Simulation summary

Ga1 In2 S1 Se2, atomically thin sheet, uniaxial strain ε_xx = +1.5%, x ∥ shortest lattice vector
functional: PW91
computed band gap E_g: 1.55 eV

trigonal Co9 Fe1 Mn1 Pt1 (P3m1), ε_biax = -1% in the (0001) plane
functional: PBE
N(E) within ~0.4 eV of E_F: 1.276 states/eV per atom
spin polarization near the Fermi level: -44.16 %
maximum local spin moment: 2.950 Bohr magnetons
E_strained − E_unstrained: 3.154 meV/atom
avg. in-plane stress (+ = tension): -4.265 GPa

trigonal Cd1 Hg1 Se3 Zn1 (P3m1)
functional: PET-MAD-S 1.6 (machine-learned potential)
atomic volume: 27.0 Å³/atom

orthorhombic ordered Hf₀.₂₅Ti₀.₇₅O₂ (Cmmm), ε_biax = -1.5% in the (010) plane
functional: PBE
remark: doubtful
electron band mass: 1.02 m0

trigonal Ag2 Cu1 Sn1 (P3m1), P = 5 GPa
functional: PBE
a-axis lattice constant: 3.030 angstrom
cell parameter along the c axis: 8.891 angstrom
ρ_calc: 9.346 g/cc
mean nearest-neighbour (NN) spacing: 2.741 angstrom
shortest Cu–neighbor distance in the first coordination shell: 2.671 angstrom
longest center-to-vertex distance in the Cu coordination polyhedron: 3.030 angstrom

rhombohedral Sb (R-3m), +2% uniaxial strain along [11-20]
functional: r²SCAN
E_strained − E_unstrained: 2.405 meV/atom
uniaxial stress (+ tensile, − compressive): 1.220 GPa

marcasite-type ruthenium diantimonide, ε_biax = +1.5% in the (100) plane
functional: r²SCAN
atomic volume: 21.9 Å³/atom
expt.: unstrained RuSb2 (Pnnm): volume 21.05 Å³/atom (diffraction)

lead(II) oxide, atomically thin sheet, uniaxially strained in-plane by +3%, normal to a shortest lattice vector
functional: PBEsol
E_vac − E_CBM: 2.03 eV

trigonal Al1 As3 Ga1 In1 (P3m1)
functional: PBEsol
elastic stiffness coefficient c44: 26.86 GPa
ν_H: 0.280
Vickers hardness predicted by an empirical model: 4.962 GPa
longitudinal wave speed c_L in a polycrystal: 4.678 km/s
speed of sound (shear waves, polycrystal): 2.586 km/s
Debye temperature from elastic constants: 295.1 K

orthorhombic Al2 Ni3 Pt3 (Pmmm)
functional: PBE
heat of formation: -0.62 eV/atom

rutile titanium dioxide (P4₂/mnm)
functional: PBE
a-axis lattice constant: 4.646 angstrom
cell parameter along the c axis: 2.965 angstrom
ρ_calc: 4.144 g/cc
mean nearest-neighbour (NN) spacing: 1.959 angstrom
shortest Ti–neighbor distance in the first coordination shell: 1.959 angstrom
longest center-to-vertex distance in the Ti coordination polyhedron: 2.005 angstrom
expt.: a = 4.59, c = 2.96 Å (powder, X-ray diffraction), density 4.245 g/cm³ (rutile)

hexagonal Cr1 La5 Sn3 (P6₃/mcm)
functional: PBE
atomic volume: 31.5 Å³/atom

tetragonal Hf1 Mo1 N3 Ru1 (I4mm)
functional: PBEsol
atomic volume: 10.6 Å³/atom

tetragonal K3 O8 Ta1 (I4̄2m), ε_biax = -1.5% in the (001) plane
functional: r2SCAN+D3(BJ)-ATM
lowest ω_opt(Γ) (< 0 if imaginary): 45.92 cm⁻¹
average ε_∞: 2.653
isotropically averaged refractive index n(λ → ∞): 1.629
birefringence (n_e − n_o): 0.024

tetragonal silicon diselenide (I4̄2d)
functional: PBE0@PBE
computed band gap E_g: 4.09 eV
expt.: SiSe2 (phase not stated): band gap 2.4 eV

rhombohedral Hg1 Pb1 S2 (R3m)
functional: PBE0@PBE
computed band gap E_g: 2.08 eV

orthorhombic Cl2 I2 Nb1 (Immm)
functional: rev-vdW-DF2
electron band mass: 1.41 m0

trigonal Al3 Pt2 (P3̄m1), P = 12 GPa
functional: PBE
N(E) within ~0.2 eV of E_F: 0.167 states/eV per atom
free-carrier plasma energy averaged over all directions: 5.566 eV
Drude ħω_p (ab-plane component): 6.077 eV
c-axis unscreened plasma energy: 4.367 eV
ρ_0λ averaged over transport directions: 16.52 10⁻¹⁶ Ω m²
bulk resistivity × MFP, basal plane: 13.84 10⁻¹⁶ Ω m²

orthorhombic silica (Ima2), ε_biax = -2.4% in the (001) plane
functional: PBEsol
atomic volume: 17.3 Å³/atom
expt.: unstrained SiO2 (P3221): volume 12.54 Å³/atom (diffraction)

V4Au5 (I4/mmm)
functional: PET-MAD-S 1.6 (machine-learned potential)
G_VRH: 24.82 GPa
Hill-averaged Young's modulus: 70.70 GPa
elastic stiffness coefficient c11: 156.3 GPa
elastic stiffness coefficient c12: 153.8 GPa
elastic stiffness coefficient c13: 149.8 GPa
elastic stiffness coefficient c33: 185.2 GPa

BAl3N4 (Cm)
functional: r²SCAN
mean bond length between the B site and its 4 nearest neighbours: 1.697 angstrom

rhombohedral Br1 Fe2 P1 (R3̄m)
functional: revTPSS
atomic volume: 14.6 Å³/atom

monoclinic Ge1 N4 Si2 (P2₁/m), ε_biax = -1.6% in the (001) plane
functional: PBE
longest center-to-vertex distance in the N coordination polyhedron: 1.854 angstrom
strain component in the direction normal to (001): 1.147 %

α-lithium gallate
functional: GW (G0W0@PBE)
computed band gap E_g: 6.13 eV
expt.: LiGaO2 (Pna21): band gap 5.2 eV

Ru3AgS3 (P63/m), on the lattice of Mo3AgS3
functional: LDA
N(E) within ~0.4 eV of E_F: 0.708 states/eV per atom

orthorhombic Ge1 O8 Si1 Sn2 (Pmmm)
functional: HSE06@PBE
computed band gap E_g: 2.72 eV

rhombohedral N2 Na1 Nb1 (R3̄m), ε_biax = +2% in the (0001) plane
functional: PBEsol
computed E_g^dir: 1.246 eV

monoclinic ordered Ga₀.₇₅Al₀.₂₅N (Cm), ε_biax = +3% in the (100) plane, all other strains zero
functional: PBE
mean nearest-neighbour (NN) spacing: 1.970 angstrom
shortest Al–neighbor distance in the first coordination shell: 1.936 angstrom
longest center-to-vertex distance in the Al coordination polyhedron: 1.966 angstrom

Y8O8STe3 (P4/mmm)
functional: PBEsol
atomic volume: 18.1 Å³/atom

YNbO4 (Cmmm), at 7.5 GPa
functional: GW (G0W0@PBE)
computed band gap E_g: 3.61 eV
expt.: YNbO4 (monoclinic fergusonite, C2/c) at ambient pressure: band gap 4.56 eV (powder, 300 K, diffuse reflectance)

rhombohedral aluminum carbide (R3̄m), ε_biax = +3.6% in the (112̄0) plane
functional: PBE
remark: doubtful
m_h* (harmonic average over directions): 0.630 m0

ZrSSe, sheet
functional: HSE06
ionization potential: 6.29 eV